{"formula": "LaYTaNbO8", "sg": "P2", "case": "-0.75% biaxial strain in the (001) plane", "xc": "HSE06@PBE", "calculated bandgap energy [eV]": 5.51}
{"formula": "trigonal YLa5O9", "sg": "P3m1", "xc": "MACE-MPA-0+D3(BJ) (machine-learned potential)", "remark": "without LO-TO splitting", "top zone-centre optical mode [1/cm]": 512}
{"formula": "tetragonal LaRbGe2O6", "sg": "P4/mmm", "xc": "GGA-PBEsol", "calculated bandgap energy [eV]": 0.19}
{"formula": "cubic gallium monophosphide", "sg": "F-43m", "case": "keeping the GaAs lattice", "xc": "DFT-LDA", "remark": "without LO-TO splitting", "top zone-centre optical mode [1/cm]": 317, "expt.": "unstrained GaP (F-43m): highest zone-centre phonon = 364.8 cm⁻¹ (far-infrared ellipsometry)"}
{"formula": "rhombohedral Al3ScO6", "sg": "R3", "xc": "GGA-PBEsol", "incompressibility [GPa]": 219}
{"formula": "orthorhombic Ga2In2PAs2Sb", "sg": "Pmm2", "xc": "PBEsol+D3(BJ)", "cell volume per atom [Å³/atom]": 25.4}
{"formula": "trigonal Ga2InN3", "sg": "P3m1", "xc": "HSE", "calculated smallest direct gap [eV]": 1.591}
{"formula": "CaF2-type cobalt disilicide", "case": "ε_[111] = +3%, uniaxial", "xc": "GGA-PBE", "cell volume per atom [Å³/atom]": 13.0, "expt.": "unstrained CoSi2 (Fm-3m): volume = 12.87 Å³/atom (diffraction)"}
{"formula": "tetragonal CrHfN2", "sg": "P4/mmm", "xc": "GGA-PBE", "N(E) within ~0.2 eV of E_F [states/eV per atom]": 0.330, "average Fermi velocity [10⁵ m/s]": 6.089, "spin polarization near the Fermi level [%]": 15.02, "maximum local spin moment [μB]": 2.406}
{"formula": "eta-Sn4Au", "sg": "Ccce", "xc": "GGA-PBEsol", "N(E) within ~0.2 eV of E_F [states/eV per atom]": 0.443}
{"formula": "orthorhombic GaIn2P3", "sg": "Imm2", "case": "ε_[010] = +1.6%, uniaxial", "xc": "GW (G0W0 from PBE)", "calculated bandgap energy [eV]": 1.45}
{"formula": "trigonal TiSnS4", "sg": "P-3m1", "xc": "PBE+D3(BJ)", "E_f [eV atom⁻¹]": -0.93}
{"formula": "Li5CdAg6Sn4", "sg": "Fmm2", "case": "-3% uniaxial strain along [001]", "xc": "GGA-PBE", "largest Ag–ligand distance in the first coordination shell [Å]": 3.099, "mean strain normal to the load axis [%]": 1.029}
{"formula": "cubic VAgKF6", "sg": "F-43m", "xc": "GGA-PBE", "net magnetization [μB per atom]": 0.11}
{"formula": "monoclinic NbTa3N4O4", "sg": "Cm", "case": "-1% (100) biaxial strain", "xc": "r²SCAN", "electron band mass [m0]": 0.94}
{"formula": "monoclinic Al3GaMg2O8", "sg": "Cm", "case": "ε_[010] = -0.75%, uniaxial", "xc": "GGA-PBEsol", "strain-induced change in total energy [meV atom⁻¹]": 0.314, "uniaxial stress (tension positive) [GPa]": -1.182}
{"formula": "orthorhombic Ga3AsSb2", "sg": "Imm2", "case": "-2.4% strain along [100], no Poisson relaxation", "xc": "PET-OMAD-S (machine-learned potential)", "lowest Γ-point phonon frequency excluding acoustic modes (imaginary reported as negative) [1/cm]": 54.06}
{"formula": "tetragonal RbKH2", "sg": "P4/mmm", "xc": "GGA-PBE", "Debye temperature from elastic constants [K]": 216.9}
{"formula": "orthorhombic HFeSe2", "sg": "Pnnm", "case": "+4.5% (100) biaxial strain", "xc": "GGA-PBEsol", "net magnetization [μB per atom]": 0.23}
{"formula": "monoclinic Al5Ga3Sr2", "sg": "P2", "case": "pressurized to 4 GPa", "xc": "DFT-LDA", "N(E) within ~0.2 eV of E_F [states/eV per atom]": 0.230}
{"formula": "orthorhombic MnGeO4", "sg": "Cmmm", "case": "-1% (001) biaxial strain", "xc": "PET-OMat-S (machine-learned potential)", "cell volume per atom [Å³/atom]": 9.6}
{"formula": "Ge3HfNb2O9", "sg": "P4mm", "xc": "r²SCAN", "N(E) within ~0.4 eV of E_F [states/eV per atom]": 0.224}
{"formula": "Cs2SnBr3I3", "sg": "Fmm2", "case": "+2.25% biaxial strain in the (001) plane", "xc": "GGA-PBE", "cell volume per atom [Å³/atom]": 45.4}
{"formula": "GeSiN2O", "sg": "Cc", "case": "Cc order with 43% unlike pairs", "xc": "GGA-PBEsol", "E_f [eV atom⁻¹]": -1.20}
{"formula": "tetragonal Al8Mn4Lu", "sg": "I4/mmm", "xc": "SCAN", "N(E) within ~0.4 eV of E_F [states/eV per atom]": 0.555}
{"formula": "ZnSiO3", "sg": "C2/m", "xc": "HSEsol", "calculated smallest direct gap [eV]": 4.471}
{"formula": "hexagonal lithium metagallate", "sg": "P63/mmc", "xc": "DFT-LDA", "E_f [eV atom⁻¹]": -2.13}
{"formula": "hexagonal bismuth tellurium chloride", "sg": "P63mc", "case": "+1.5% strain along [0001], no Poisson relaxation", "xc": "rVV10", "m_h* (harmonic average over directions) [m0]": 0.699, "strain-induced change in total energy [meV atom⁻¹]": 0.664, "uniaxial stress (tension positive) [GPa]": 0.405}
{"formula": "tetragonal ZrHfSr2O6", "sg": "P4/mmm", "case": "pressurized to 5 GPa", "xc": "GGA-PBEsol", "electron band mass [m0]": 0.48}
{"formula": "trigonal In4SeS3", "sg": "P-3m1", "case": "-1% (0001) biaxial strain", "xc": "PET-OMAD-S+D3(BJ) (machine-learned potential)", "strain-induced change in total energy [meV atom⁻¹]": 1.494, "average in-plane stress (tensile positive) [GPa]": -0.955}
{"formula": "tetragonal ZnCdMg2O4", "sg": "P4mm", "xc": "MACE-MPA-0 (machine-learned potential)", "elastic stiffness constant C44 [GPa]": 57.98}
{"formula": "hexagonal InPGe", "sg": "P63/mmc", "case": "keeping the InBGe lattice", "xc": "GGA-PBEsol", "avg. NN distance r_NN [Å]": 2.433, "average of the 3 shortest interatomic distances from the P site [Å]": 2.032}